## TlInClBr (P4mm), +2% uniaxial strain along [001]
PBE0 results
computed lowest direct bandgap: 3.164 eV

## GaAl2N3 (Cmc21)
GLLB-SC results
computed lowest direct bandgap: 5.079 eV
measured: GaAl2N3 (alloy, P63mc): band gap = 4.87 eV (film, optical transmittance and reflectance)

## W4GaAlC2 (P-6m2), +0.5% uniaxial strain along [0001]
DFT (PBEsol) results
DOS near EF (about ±0.2 eV): 0.568 states/eV per atom
E(ε) − E(0): 0.209 meV per atom
axial stress under uniaxial loading (tensile positive): 0.946 GPa

## ordered CdSe0.5Te0.5 (Pmc21)
DFT (PBE) results
computed lowest direct bandgap: 0.599 eV

## sodium nitrate (R3m)
GW (G0W0 from PBE) results
computed E_gap: 6.8 eV

## AuTlSe2 (I-4m2)
DFT (PBEsol) results
DOS near EF (about ±0.2 eV): 0.701 states/eV per atom
⟨vF⟩: 4.351 10⁵ m/s

## LiMnZrF7 (Cmcm)
PBE+U results
cell length a: 6.799 Å
b-axis lattice constant: 10.59 Å
c-axis lattice parameter: 8.214 Å

## NbMoCo10 (R-3)
DFT (PBEsol) results
degree of spin polarisation around EF: -36.18 %
largest on-site spin moment: 1.261 μ_B

## ordered W0.5Mo0.5O3 (P21), +3% uniaxial strain along [010]
DFT (PBEsol) results
remark: doubtful
shortest W–neighbor distance in the first coordination shell: 1.771 Å
longest W–X distance (X = first-shell neighbor): 2.158 Å

## boron nitride, 2D sheet, +1% biaxial strain in its plane
PET-OMat-S (machine-learned potential) results
E(ε) − E(0): 5.778 meV per atom
average in-plane stress (tensile positive): 3.301 N/m

## Rb2Zn3GeAs4 (C222)
DFT (PBE) results
atomic volume: 26 Å^3/atom

## BaFeCoAs2 (I-4m2), +2% biaxial strain in the (001) plane
SCAN results
DOS near EF (about ±0.2 eV): 0.466 states/eV per atom

## calcite lutetium borate (R-3c)
r2SCAN meta-GGA results
computed E_gap: 5.7 eV

## caesium antimonide (Fm-3m), at 2 GPa
r2SCAN meta-GGA results
computed E_gap: 1.2 eV
measured: Cs3Sb (cubic) at ambient pressure: band gap = 1.6 eV

## RhIrO4 (Pmn21), +2.25% uniaxial strain along [100]
DFT (PBEsol) results
longest Rh–X distance (X = first-shell neighbor): 1.999 Å
average transverse strain: -0.741 %

## tetragonal ZrOS (P4/nmm), +3% uniaxial strain along [110]
PW91 results
average electron effective mass: 0.43 m₀